Simulation summary

Ge₂SnTiO₆ (P4/mmm, tetragonal) was studied in DFT (PBEsol), where its average volume per atom equals 12.1 Å^3/atom. Within GFN1-xTB (tight binding), Sn₃Ge₃Si₄ (Imm2, orthorhombic) (+3.6% biaxial strain in the (100) plane) is found to have an average volume per atom of 26.4 Å^3/atom. Within DFT-LDA, SnGeS2 (Pmn21) (remark: doubtful: it includes the strain energy of another functional's geometry) is found to have a heat of formation of -0.45 eV atom⁻¹. When Ti (P6/mmm) is measured, the shear modulus is 60 GPa (polycrystal, resonant ultrasound) and the Young's modulus is 152 GPa (polycrystal, resonant ultrasound). When Ti (P63/mmc) is measured, the Poisson's ratio is 0.31 (polycrystal, 298 K, typical value, isotropic) and the longitudinal speed of sound is 6070 m/s (298 K). When Ti (phase not stated) is measured, the transverse speed of sound is 3125 m/s (polycrystal, 293 K, isotropic, unbounded solid). titanium (Ti) (P6/mmm, hexagonal) was studied in GFN1-xTB (tight binding), where its Voigt–Reuss–Hill shear modulus equals 40.64 GPa, its isotropic Young's modulus in the Voigt–Reuss–Hill (VRH) scheme equals 111.3 GPa, its E − E_hcp equals 153.9 meV atom⁻¹, its Poisson's ratio νH in the Hill approximation equals 0.370, its longitudinal wave velocity of the polycrystalline aggregate equals 6.724 km s⁻¹ and its polycrystalline transverse sound velocity equals 3.056 km s⁻¹. CuCd (Pm3̄m, cubic) was studied in PET-OMat-S (machine-learned potential), where its heat of formation equals 0.06 eV atom⁻¹. Within PBE+U, Cs₄MnCo₃F₁₂ (C2/m, monoclinic) is found to have an average volume per atom of 17.3 Å^3/atom. Within DFT (PBEsol), Pb₂SnTiO₆ (Fm3̄m, cubic) (-1.5% biaxial strain in the (001) plane) is found to have a harmonic mean of the directional hole effective masses of 0.484 m_e, an elastic strain energy of 6.271 meV atom⁻¹ and an avg. in-plane stress (+ = tension) of -5.279 GPa. Within DFT (r2SCAN), Co₂SiGe (P4/mmm, tetragonal) (+1% uniaxial strain along [110]) is found to have a density of electronic states g(E) within roughly 0.2 eV on either side of the Fermi level of 0.217 states/eV per atom, a Fermi velocity averaged over the Fermi surface of 6.945 10⁵ m/s, an electron spin polarization in an energy window around EF of 16.70 % and a maximum site-projected spin moment of 0.972 μ_B. Within DFT (r2SCAN), GaAlBi₂ (R3m, rhombohedral) (remark: doubtful) is found to have a density of electronic states g(E) within roughly 0.2 eV on either side of the Fermi level of 0.029 states/eV per atom. Within rigid-ion Morse (force field), zirconium dioxide (ZrO₂) (Pca2₁, orthorhombic) (+3% biaxial strain in the (100) plane, other dimensions held) is found to have an elastic strain energy of 39.01 meV atom⁻¹ and an avg. in-plane stress (+ = tension) of 16.74 GPa. Within DFT-LDA, SrCaHf₂O₆ (P4/mmm, tetragonal) is found to have a calculated energy band gap of 3.50 eV. When FeB (Pnma) is measured, the saturation moment per atom is 0.56 μB (extrapolated to 0 K). beta-FeB (Pnma) was studied in DFT (PBE), where its total magnetic moment per atom equals 0.59 Bohr magnetons per atom. Within DFT (PBEsol), PbSiGe₂ (P4̄m2, tetragonal) is found to have a density of electronic states g(E) within roughly 0.2 eV on either side of the Fermi level of 0.098 states/eV per atom, a Voigt–Reuss–Hill shear modulus of 29.75 GPa, an isotropic Young's modulus in the Voigt–Reuss–Hill (VRH) scheme of 75.87 GPa, an elastic stiffness coefficient c11 of 99.10 GPa, an elastic stiffness coefficient c12 of 29.07 GPa and an elastic stiffness coefficient c13 of 41.07 GPa. In the lab, unstrained ZrGeTe4 (Cmc21) shows a volume of 29.04 Å³/atom (150 K, diffraction). ZrGeTe4 (Cmc21) (-2.4% uniaxial strain along [001]) was studied in PBE+D3(BJ), where its average volume per atom equals 27.8 Å^3/atom. LaYAl2O6 (I-42m) was studied in SevenNet-0 (machine-learned potential), where its heat of formation equals -3.32 eV atom⁻¹. Ti2GeO6 (C222) (-1.2% uniaxial strain along [100]) was studied in DFT (PBEsol), where its cell length a equals 5.591 Å, its cell parameter along the b axis equals 9.717 Å, its lattice parameter c equals 6.210 Å, its ρ_calc equals 2.602 g/cm^3, its mean distance to the closest neighbouring atom equals 1.770 Å and its shortest center-to-vertex distance in the Ge coordination polyhedron equals 1.743 Å. Within DFT (PBE), MnHfO3 (R3c) (+0.75% biaxial strain in the (0001) plane) is found to have a total magnetic moment per atom of 0.00 Bohr magnetons per atom. In experiments on unstrained HfCl4 (P2/c), the volume is 27.35 Å³/atom (diffraction). Within DFT-LDA, hafnium tetrachloride (HfCl₄) (P2/c, monoclinic) (+1.5% biaxial strain in the (001) plane) is found to have an average volume per atom of 25.2 Å^3/atom. Within DFT-LDA, Au2BiGaO4 (P-3m1) is found to have a conduction-band effective mass of 0.45 m_e. CdZn₂Te₃ (P3m1, trigonal) (-1% uniaxial strain along [1-100]) was studied in DFT (PBE), where its mean strain normal to the load axis equals 0.288 %. Within WC, Cs2YAgF6 (Fm-3m) (+3% biaxial strain in the (110) plane) is found to have an elastic strain energy of 5.752 meV atom⁻¹ and an avg. in-plane stress (+ = tension) of 1.492 GPa. Tl3Ge (P63/mmc) was studied in DFT-LDA, where its heat of formation equals 0.17 eV atom⁻¹. Within MACE-MPA-0 (machine-learned potential), AuCu₃OS (R3m, rhombohedral) (on the lattice of AgCu3OS) (remark: doubtful: it relaxed to a cell whose proportions differ from the given one's by over 8%) is found to have a compression modulus of 47 GPa. Measurements on unstrained BAs (zinc blende, F-43m) find a highest zone-centre phonon of 697.7 cm⁻¹ (single crystal, Raman spectroscopy). BAs (P63/mmc) (+1% biaxial strain in the (0001) plane, other dimensions held) was studied in r²SCAN+rVV10 (remark: without LO-TO splitting), where its highest phonon wavenumber at q = 0 (without LO–TO splitting) equals 806 cm-1. Within DFT (PBE), Sc4AlGaN6 (C2) is found to have a heat of formation of -1.39 eV atom⁻¹. Within DFT-LDA, Fe3Co2Pd2 (R3m) (-2.4% uniaxial strain along [0001]) is found to have a density of electronic states g(E) within roughly 0.2 eV on either side of the Fermi level of 1.452 states/eV per atom, an electron spin polarization in an energy window around EF of -25.86 %, a maximum site-projected spin moment of 2.488 μ_B, an elastic strain energy of 6.568 meV atom⁻¹ and a longitudinal stress in uniaxial tension (+) or compression (−) of -7.358 GPa. ScAlO3 (R3) was studied in DFT (PBEsol), where its heat of formation equals -3.27 eV atom⁻¹. In₆P₅As (C222, orthorhombic) was studied in DFT (r2SCAN) (remark: without LO-TO splitting), where its highest phonon wavenumber at q = 0 (without LO–TO splitting) equals 332 cm-1. Co2Hf3Sn4 (Cm) was studied in DFT (PBE), where its average volume per atom equals 20.2 Å^3/atom. Al₂ScInN₄ (R3m, rhombohedral) was studied in DFT (PBEsol), where its harmonic mean of the directional hole effective masses equals 0.684 m_e. Within PBE+U, TlMnNiF₆ (Imma, orthorhombic) is found to have an average volume per atom of 15.7 Å^3/atom. K₂MgVF₇ (Imma, orthorhombic) was studied in PBE+U, where its cell length a equals 7.610 Å, its cell parameter along the b axis equals 10.72 Å and its lattice parameter c equals 8.089 Å.